At the PBEsol level, BaMgTa2O6 (space group Fm-3m) shows an E$_f$ of -2.64 eV/atom.
At the PBEsol, quasi-harmonic to first order level, LiNbB4 (space group P6/mmm) shows an average linear thermal expansion coefficient at room temperature (PBEsol) of 8.9 10⁻⁶/K, an average α$_L$ (PBEsol, 300–1000 K) of 11.2 10⁻⁶/K, an average Grüneisen parameter at room temperature (PBEsol) of 1.20, an a-axis thermal expansion coefficient at room temperature (PBEsol) of 4.7 10⁻⁶/K, an α$_b$ (300 K, PBEsol) of 4.7 10⁻⁶/K and an α$_c$ (300 K, PBEsol) of 17.3 10⁻⁶/K.
At the r²SCAN+rVV10 level, orthorhombic bismuth sulfoiodide (space group Pmmn, no. 59) shows an E$_f$ of -0.45 eV/atom. When BiSI (Pnma) is measured, the formation enthalpy is -116.3 kJ/mol (powder, 298 K, decomposition pressure measurements).
According to PBEsol, LiBO2 (space group I-42d) has a theoretical density of 2.89 g/cm^3. As measured, LiBO2 (P21/c) has a density of 2.18 g/cm³.
At the r2SCAN level, hexagonal YbCuBi (space group P6$_3$mc, no. 186) shows an E$_f$ of -0.55 eV/atom.
According to r2SCAN, RbOs2P2 (space group I4/mmm) has a minimum over directions of the r2SCAN phonon-limited resistivity ρ at room temperature of 13.87 μΩ cm, a ratio of the largest to the smallest principal resistivity calculated with r2SCAN of 6.61, a r2SCAN electron-phonon resistivity at 77 K in the Ziman approximation of 2.59 μΩ cm, a phonon-limited (1/ρ)(dρ/dT) at room temperature from r2SCAN of 0.391 % per K, a τ$_{Drude}$(300 K) of 18.2 fs and a r2SCAN plasma frequency of 3.73 eV.
According to r2SCAN, Sr2MgWO6 (space group I4/m) has a static ε$_r$ of 21.0.
At the r2SCAN level, rhombohedral RbScSe$_2$ (space group R$\bar{3}$m, no. 166) shows an electronic part of the relative permittivity (ε$_{el}$) of 5.73, a lowest optic-mode frequency ω$_{opt}$,min of 77 1/cm, a highest zone-centre phonon wavenumber with the longitudinal-optical (LO) correction of 291 1/cm, a refractive index for light polarised along the slowest principal axis of 2.52 and a largest principal value of Z*(Sc) of 4.43 e.
At the r²SCAN+rVV10 level, orthorhombic Cs$_2$TaO$_3$F (space group Cmmm, no. 65) shows a computed energy gap of 2.60 eV.
According to r2SCAN, NaAsF6 (space group Cm) has an E$_f$ of -2.54 eV/atom.
At the r2SCAN level, YMgPdSn (space group F-43m) shows a net spin moment of 0.00 μB/atom.
According to r²SCAN+rVV10, K2GeO2 (space group P212121) has a net spin moment of 0.00 μB/atom.
According to r²SCAN+D4, monoclinic silver oxalate (space group C2/m, no. 12) has a lowest optic-mode frequency ω$_{opt}$,min of 55 1/cm, a highest zone-centre phonon wavenumber with the longitudinal-optical (LO) correction of 1683 1/cm, a total width of the hyperbolic bands of 277 1/cm and a lowest polar transverse optical phonon frequency ω$_{TO}$ of 70 1/cm.
At the r2SCAN level, rhombohedral Zr$_3$Ta$_2$C$_5$ (space group R$\bar{3}$m, no. 166) shows a net spin moment of 0.00 μB/atom.
At the HSE06 level, rhombohedral NaHgF$_3$ (space group R3c, no. 161) shows a computed min. direct gap of 3.43 eV.
At the a learned potential, Reuss's bound at 300 K, on a structure that the potential relaxed and DFT didn't level, tetragonal NiSi$_3$P$_4$ (space group I$\bar{4}$2m, no. 121) shows a Reuss bulk modulus at room temperature from a machine-learning interatomic potential of 117.4 GPa.
At the r²SCAN+rVV10 level, Ba2AsCl (space group R-3m) shows an atomic volume of 35.9 Å³/atom.
According to vdW-DF3-opt2, 3R-molybdenum ditelluride has an atomic volume of 25.3 Å³/atom. In experiments on MoTe2 (P63/mmc), the volume is 24.96 Å³/atom (diffraction).
At the r2SCAN level, 2H-LiNbSe$_2$ (space group P6$_3$/mmc, no. 194) shows a theoretical density of 5.84 g/cm^3 and a cohesion energy of 4.47 eV/atom.
According to r²SCAN+rVV10, monoclinic Hg$_2$Zn$_2$(SO$_4$)$_3$ (space group C2/c, no. 15) (spin-unpolarized) has a theoretical density of 5.55 g/cm^3 and a cohesion energy of 3.91 eV/atom.
At the HSE06 level, rhombohedral NH$_3$F (space group R$\bar{3}$m, no. 166) shows a computed min. direct gap of 8.65 eV.
According to r2SCAN, LiBaCoH6 (space group Cm) has a maximum thickness-mode coupling k_t² for longitudinal bulk acoustic waves of 36.6 % and a maximum longitudinal piezoelectric constant e$_{33}$ of 1.18 C/m2.
According to PBEsol, cubic Ca$_2$CoRhH$_6$ (space group Fm$\bar{3}$m, no. 225) has a net spin moment of 0.00 μB/atom.
According to r2SCAN, monoclinic Li$_3$Cu$_4$CoO$_8$ (space group C2/m, no. 12) has an RMS Fermi velocity v$_F$,rms of 2.58 10⁵ m/s.